Computed values

Task: estimate the SevenNet-0 (machine-learned potential) result for TlBiS2 (P6_3/mmc, #194) (lattice parameters set to TlInS2 values).
Answer: bulk modulus 64 GPa
Experimentally, unstrained TlBiS2 (R-3m) has a bulk modulus of 37.6 GPa.

Task: estimate the r2SCAN result for Ta2Nb3As5 (C2/m) (at 6 GPa).
Answer: electronic density of states near the Fermi level (within about 0.2 eV) 0.530 states/eV per atom

Task: estimate the PW91 result for LuIn2Ga (P4/mmm, #123).
Answer: average volume per atom 22.7 Å^3/atom

Q: What does PBEsol give for B13N2 (R-3m)?
A: The average volume per atom is 7.1 Å^3/atom.
Measurements on B13N2 (R-3m) find a volume of 7.00 Å³/atom (297 K, diffraction).

Q: What does WC give for V5B2Si (I4/mcm) (+1.2% uniaxial strain along [100])?
A: The electronic density of states near the Fermi level (within about 0.4 eV) is 0.484 states/eV per atom.

Q: What does PBE give for YSeH (P-6m2)?
A: The lowest optical-branch frequency at the BZ center (negative for an imaginary mode) is 179.4 cm⁻¹, the mean electronic dielectric constant ε∞ is 8.783 and the long-wavelength index of refraction (isotropic average) is 2.964.

Q: What does GFN1-xTB (tight binding) give for GaAlP2 (R3m, #160) (remark: without LO-TO splitting)?
A: The maximum zone-center phonon frequency (no LO-TO splitting) is 370 cm⁻¹.

Q: What does PBE+U give for EuInGa2 (I4_1/amd, #141)?
A: The a is 4.516 Å and the cell length c is 39.22 Å.

Q: What does PBE give for Ta2AsP (P-6m2, #187) (+1% [11-20] uniaxial strain)?
A: The electronic density of states near the Fermi level (within about 0.2 eV) is 0.161 states/eV per atom.

Task: estimate the PBEsol result for HfTi7Si7Ge (Pm).
Answer: electronic density of states near the Fermi level (within about 0.4 eV) 0.392 states/eV per atom

Task: estimate the MACE-MPA-0 (machine-learned potential) result for BaSrZrTiO6 (Pmm2, #25).
Answer: average volume per atom 14.1 Å^3/atom

Q: What does PBE give for NaAsF4 (R-3m, #166)?
A: The calculated direct band gap is 3.893 eV.